Calculated properties

| compound | space group | case | method | remark | result | experimental value |
|---|---|---|---|---|---|---|
| Cu8In | I4/mmm | (100) slab, 11.6 Å film | r²SCAN | - | surface energy 1.6 J/m² | - |
| Ti2PtPdGa2 | P-6m2 | Pb substituting for Ga (next to 3 Pd, 2 Pt and 6 Ti), 1 in 12 | GGA-PBEsol | - | substitution energy 1.6 eV | - |
| PtGe2 | Fm-3m | (111) slab, 10.4 Å film | TM | - | density of states within about 0.2 eV of the Fermi level 0.400 states/eV per atom | - |
| Sc4AsTeSe3 | Cm | - | PET-OMAD-S (machine-learned potential) | - | bulk modulus 60 GPa | - |
| LiS | Fmmm | - | r²SCAN | - | volume 21 Å³ per atom | - |
| TlBr | P63/mmc | (10-10) slab, 11.6 Å film | GGA-PBEsol | - | electron affinity 2.7 eV | - |
| Mo5RuAl2 | P-4m2 | Ge(Al), 1 in 8 | r²SCAN | - | lattice constant a 4.913 Å; lattice constant c 4.939 Å; mean distance from the doped site to its 12 nearest neighbours 2.752 Å; change in volume per atom -0.060 % | - |
| SrSbAsO6 | P312 | (11-20) slab, 7.7 Å film | HSEsol | - | electron affinity 4.3 eV | - |
| NiV2S4 | C2/m | (001) slab, 10.4 Å film | vdW-DF2 | - | computed band gap 0.0 eV | - |
| Sc2SbTe | R-3m | Zr(Sc), 1 in 14 | LDA | doubtful: it includes the strain energy of another functional's geometry | substitution energy 1.1 eV | - |
| alpha-PbO2-type SnO2 | - | - | HSE | - | formation energy -1.7 eV per atom | SnO2 (tetragonal, P42/mnm): formation enthalpy = -580.7 kJ/mol (298 K) |
| Ta3WMo2 | Cmmm | (100) slab, 11.5 Å film | r²SCAN | - | surface energy 2.8 J/m² | - |
| MgLa2Y | C2/m | - | GGA-PBEsol | - | density of states within about 0.4 eV of the Fermi level 1.203 states/eV per atom | - |
| Ca2Sb2O7 | Fd-3m | Ge substituting for Sb, 1 in 8 | GGA-PBEsol | - | computed widest gap near the Fermi level 0.914 eV; computed gap between filled and empty levels 0.000 eV | undoped Ca2Sb2O7 (weberite, Imma): band gap = 3.9 eV |
| FrK2CrO4 | I-42m | - | GGA-PBEsol | without LO-TO splitting | highest zone-center phonon 793 cm⁻¹ | - |
| La2Zn3Ga4Sn | C222 | Lu(La), 1 in 6 | HSEsol | - | density of states within about 0.4 eV of the Fermi level 0.231 states/eV per atom | - |
| W3Se2Te4 | P-6m2 | - | HSE | - | computed widest gap near the Fermi level 0.631 eV; computed gap between filled and empty levels 0.631 eV | - |
| In8P3AsSb4 | Pm | As(Sb)^0 (site 1 of 4), 32-atom cell, from the pure elements | LDA | doubtful: it includes the strain energy of another functional's geometry | formation energy -0.1 eV | - |
| Ti8PbSi3N4 | R-3m | - | HISS | - | density of states within about 0.4 eV of the Fermi level 0.491 states/eV per atom | - |
| CaZn4Ge3 | P4/mmm | Al(Ge) (5-fold site), 1 in 12 | r²SCAN | - | density of states within about 0.4 eV of the Fermi level 0.174 states/eV per atom | - |
| KAuTe | P63/mmc | - | GGA-PBEsol | doubtful: it includes the strain energy of another functional's geometry | formation energy -0.6 eV per atom | - |
| Sc3O | P63/mcm | C(i)^0, 24-atom cell, Sc-rich | PET-MAD-S 1.6 (machine-learned potential) | - | formation energy -1.8 eV | - |
| ZrS2 | R-3m | freestanding sheet, 4 layers | rVV10 | - | computed band gap 0.9 eV | bulk ZrS2 (C6, P-3m1): band gap = 1.68 eV (indirect) |
| Bi2In2Sb2Te9 | C2/m | sheet, 1 layer | HSE06+D3(BJ) | - | electron affinity 4.6 eV | - |
| Cs2PbBrI3 | Immm | (100) slab, 8.8 Å film | HSE | - | computed smallest direct gap 2.595 eV | - |
| Ru4NiAl2Ge3 | Cm | - | HSE | - | computed band gap 0.0 eV | - |
| KNa2BO3 | Pmmn | - | r²SCAN | - | lattice constant a 5.581 Å; lattice constant b 5.983 Å; lattice constant c 5.550 Å | a = 5.602, b = 6.039, c = 5.568 Å (diffraction, on the paper's own axes) |
| Ga5AlNP5 | Pm | In(Ga) (site 4 of 5), 1 in 10 | HSE | - | computed widest gap near the Fermi level 0.973 eV; computed gap between filled and empty levels 0.973 eV | - |
| Rh2ZnIn5 | P42/m | (001) slab, 3.6 Å film | HSE03 | - | density of states within about 0.2 eV of the Fermi level 0.589 states/eV per atom | - |
| La3AuGa2 | P4/mmm | (110) slab, 10.6 Å film | WC | - | work function 2.2 eV | - |
| PtVMoSe6 | Cm | sheet, 1 layer | vdW-DF-cx | - | work function 5.5 eV | - |
| Zr2AgAl2 | P4/mbm | - | r2SCAN+SOC | doubtful: it includes the strain energy of another functional's geometry | formation energy -0.4 eV per atom | - |